## BaSr3Co4F16 in Cm
PBE+U results
a-axis lattice constant: 18.63 angstrom
unit-cell edge length b: 4.081 angstrom
cell length c: 11.66 angstrom
lattice parameter β (conventional cell): 127.3 degrees

## cubic STO in No. 221, under 4 GPa
DFT (PBEsol) results
a-axis lattice constant: 3.869 angstrom
D_calc: 5.260 g cm⁻³
⟨d_NN⟩: 2.095 angstrom
shortest Sr–neighbor distance in the first coordination shell: 2.736 angstrom
maximum distance from Sr to its first-shell neighbors: 2.736 angstrom
(V − V_0)/V_0: -2.038 %
experiment: SrTiO3 (Pm-3m) at ambient pressure: a = 3.907 Å (powder X-ray diffraction), density 5.123 g/cm³ (298 K)

## ordered Ta0.5Nb0.5C in No. 123
DFT (r2SCAN) results
mean atomic volume: 11 A^3/atom

## InB5As2Sb4 in P3m1
DFT (PBEsol) results
mean atomic volume: 18 A^3/atom

## SnC7 in No. 215
DFT (PBEsol) results
remark: without LO-TO splitting
ω_max(Γ): 1163 cm^-1

## awaruite (Ni3Fe), -1.5% isotropic strain within the (001) plane
DFT-LDA results
magnetic moment: 1.2 μ_B/atom
experiment: unstrained Ni3Fe (Cu3Au type, Pm-3m): saturation moment per atom 1.2 μB (ordered, approximate)

## LiSbSe2 in P3m1
TPSS results
remark: doubtful
CBM effective mass: 0.13 m_e

## Ge5Si in No. 44, under uniaxial strain of -1% in the [100] direction
GFN1-xTB (tight binding) results
remark: without LO-TO splitting
ω_max(Γ): 318 cm^-1

## ordered SnS0.5Se0.5 in No. 31
DFT-LDA results
calculated minimum direct band gap: 0.866 eV

## RbYTiO4 in No. 107, same cell size and shape as RbLaTiO4
DFT (PBEsol) results
remark: without LO-TO splitting
ω_max(Γ): 859 cm^-1

## Ba3ZrTi2O9 in No. 123, -0.5% isotropic strain within the (001) plane
rigid-ion Morse (force field) results
E_strained − E_unstrained: 0.634 meV/atom
average of the two in-plane principal stresses (tension taken as positive): -1.513 GPa

## Ga2NAs in No. 156
DFT (PBE) results
mean atomic volume: 18 A^3/atom

## Re2SeTe3 in P3m1
DFT-LDA results
remark: doubtful: it includes the strain energy of another functional's geometry
formation enthalpy: 0.1 eV per atom

## hexagonal-diamond germanium in No. 194
MACE-MPA-0+D3(BJ) (machine-learned potential) results
remark: without LO-TO splitting
ω_max(Γ): 285 cm^-1
experiment: highest zone-centre phonon 299 cm⁻¹ (4-layer polytype, powder, Raman)

## NiPd in No. 166
vdW-DF results
density of states within about 0.2 eV of the Fermi energy: 1.638 states/eV per atom
average Fermi velocity: 2.758 10⁵ m/s
DOS spin polarization near E_F: -79.76 %
largest local spin magnetic moment μ_spin: 0.778 Bohr magnetons

## ordered In0.5Ga0.5Se, freestanding sheet, in-plane strain: +0.75%, biaxial
DFT (PBE) results
remark: doubtful
electron affinity χ: 4.7 eV

## InGa2Bi3 in P3m1, at 1.5 GPa
DFT (PBE) results
density of states within about 0.2 eV of the Fermi energy: 0.115 states/eV per atom

## SrMgHfTiO6 in No. 216, under 2 GPa
DFT (PBE) results
mean atomic volume: 13 A^3/atom

## WMoS4 in P-6m2, +2% biaxial strain in the (0001) plane
PBE+D3(BJ) results
calculated band-gap energy: 0.6 eV
experiment: unstrained WMoS4 (alloy, P63/mmc): band gap 1.4 eV (photoluminescence at ambient conditions)

## Ba2ZrRuO6 in No. 123
SevenNet-0 (machine-learned potential) results
remark: not the ground state
elastic constant C44: 68.19 GPa
Poisson's ratio (Hill): 0.290
longitudinal sound speed in the polycrystalline material: 6.180 km s⁻¹
transverse wave speed c_T in a polycrystalline solid: 3.363 km s⁻¹
Debye temperature from elastic constants: 458.1 K

## HfTa in No. 166
DFT (PBE) results
formation enthalpy: 0.2 eV per atom

## Ti2Si3C3Sn2 in No. 160
rVV10 results
remark: doubtful: it includes the strain energy of another functional's geometry
formation enthalpy: 0.4 eV per atom

## Ruddlesden-Popper Sr2SnO4 in I4/mmm, at 4 GPa
DFT (PBE) results
arithmetic mean of the Voigt and Reuss shear moduli: 68.32 GPa
Young's modulus (Voigt–Reuss–Hill average): 174.2 GPa
elastic constant C11: 235.2 GPa
elastic constant C12: 52.14 GPa
elastic constant C13: 84.25 GPa

## ordered HgCl0.5I0.5 in No. 107
GLLB-SC results
hole effective mass m_h* harmonically averaged over directions: 0.882 m_e

## B31 nickel monosilicide, under +4.5% shear between [010] and [100]
RPBE results
density of states within about 0.2 eV of the Fermi energy: 0.267 states/eV per atom

## Se in P3121, +4.5% biaxial strain in the (0001) plane
PBE+D3(BJ) results
mean atomic volume: 26 A^3/atom
experiment: unstrained Se (P3121): volume 27.26 Å³/atom (diffraction)

## Hg3SSeTe in P3m1, +0.8% biaxial strain in the (0001) plane
Stillinger-Weber (force field) results
E_strained − E_unstrained: 0.895 meV/atom
average of the two in-plane principal stresses (tension taken as positive): 0.619 GPa

## PdNiGe in No. 194
SevenNet-l3i5 (machine-learned potential) results
formation enthalpy: -0.4 eV per atom

## MgCoO2 in No. 26
r²SCAN0 results
magnetic moment: 0.0 μ_B/atom

## MnFe2Ni9 in Cmmm, -0.5% biaxial strain in the (001) plane
DFT (PBEsol) results
density of states within about 0.4 eV of the Fermi energy: 0.836 states/eV per atom
DOS spin polarization near E_F: -33.38 %
largest local spin magnetic moment μ_spin: 3.215 Bohr magnetons
E_strained − E_unstrained: 0.445 meV/atom
average of the two in-plane principal stresses (tension taken as positive): -1.378 GPa

## GeScSb3S7 in No. 156, -3% strain along the [0001] axis, no transverse cell relaxation
hybrid DFT (HSE06) results
calculated minimum direct band gap: 0.861 eV

## ZrPtSb2Cl2 in No. 10
optB88-vdW results
remark: doubtful: it includes the strain energy of another functional's geometry
formation enthalpy: -0.5 eV per atom